Li4Zn2GaSbSe2S6 (space group C2)
functional: G0W0 from r2SCAN
calculated Eg^QP (G₀W₀): 2.79 eV

As3Cs3GeNa2 (space group C2/m, no. 12)
functional: G0W0 from r2SCAN
calculated Eg^QP (G₀W₀): 1.73 eV

Mo3Nb2O14 (space group Imm2, no. 44)
functional: G0W0 from r2SCAN
calculated Eg^QP (G₀W₀): 2.73 eV

GaAl3Ge4As4O24 (space group Cmm2)
functional: G0W0 from r2SCAN
calculated Eg^QP (G₀W₀): 4.62 eV

BaGe(BO3)2 (space group R-3)
functional: G0W0 from r2SCAN
calculated Eg^QP (G₀W₀): 7.41 eV

CrInNbO7 (space group R-3, no. 148)
functional: G0W0 from r2SCAN
calculated Eg^QP (G₀W₀): 3.93 eV

GeLiSSe (space group P21/c, no. 14), against: water
functional: G0W0 from r2SCAN
calculated Eg^QP (G₀W₀): 3.00 eV

rock salt LuN
functional: G0W0 from r2SCAN
calculated Eg^QP (G₀W₀): 0.74 eV
measured: band gap 1.55 eV (rock-salt)

pseudowollastonite-type GeO3Sr (space group C2/c, no. 15)
functional: G0W0 from r2SCAN
calculated Eg^QP (G₀W₀): 6.43 eV
measured: band gap 5.2 eV (optical transmission)

F2SSr2 (space group P-3m1, no. 164)
functional: G0W0 from r2SCAN
calculated Eg^QP (G₀W₀): 5.72 eV

K4Ba8SbAs3O4 (space group Pm)
functional: G0W0 from r2SCAN
calculated Eg^QP (G₀W₀): 2.12 eV

BeCO3 (space group I41/acd)
functional: G0W0 from r2SCAN
calculated Eg^QP (G₀W₀): 10.12 eV

MoO14V2W2 (space group Pmmn, no. 59)
functional: G0W0 from r2SCAN
calculated Eg^QP (G₀W₀): 1.84 eV

BiO6ScSn (space group P42nm, no. 102)
functional: G0W0 from r2SCAN
calculated Eg^QP (G₀W₀): 2.60 eV

CsDyO2 (space group P63/mmc, no. 194)
functional: G0W0 from r2SCAN
remark: 4f levels left out
calculated Eg^QP (G₀W₀): 4.90 eV

Cs2AuI5 (space group I4mm)
functional: G0W0 from r2SCAN
calculated Eg^QP (G₀W₀): 1.42 eV